When tetragonal Fe2CoNi [P4/mmm, tetragonal] is calculated with DFT-PBE, the volume per atom is 11.5 A^3/atom.
We ran DFT-PBE on hexagonal MgBeSe2 [P6_3mc, hexagonal] and found that its volume per atom is 22.0 A^3/atom.
When hexagonal Hf3Cu4Ge2 [P-62m, hexagonal] (+2.4% uniaxial strain along [11-20]) is calculated with DFT-PBE, the volume per atom is 15.9 A^3/atom.
In the lab, ReO3 (Pm-3m) shows a volume of 13.02 Å³/atom (diffraction). When cubic ReO3 is calculated with AM05, the volume per atom is 13.3 A^3/atom.